Task: estimate the r2SCAN result for TiBaO3 [P63/mmc].
Answer: V/N 13.6 Å3/atom
When TiBaO3 (R3m) is measured, the volume is 12.84 Å³/atom (diffraction).

Task: estimate the r2SCAN result for AlIr2YCa [Imm2].
Answer: V/N 20.2 Å3/atom

Task: estimate the r2SCAN+rVV10 result for ReFr2Cl6 [Fm-3m].
Answer: V/N 30.6 Å3/atom

Q: What does r2SCAN give for AgBaP3O9 [P212121]?
A: The V/N is 14.5 Å3/atom.
In experiments on AgBaP3O9 (P212121), the volume is 14.38 Å³/atom (diffraction).

Q: What does r2SCAN give for CrZrP [P4/nmm]?
A: The V/N is 15.4 Å3/atom.

Q: What does r2SCAN give for Ba6Ca3Mg [P21/m]?
A: The V/N is 54.0 Å3/atom.

Task: estimate the r2SCAN+rVV10 result for C10H9ClN4OS [P-1].
Answer: V/N 10.4 Å3/atom

Task: estimate the r2SCAN result for Ir3Rh2Y2B4 [Fmmm].
Answer: V/N 13.7 Å3/atom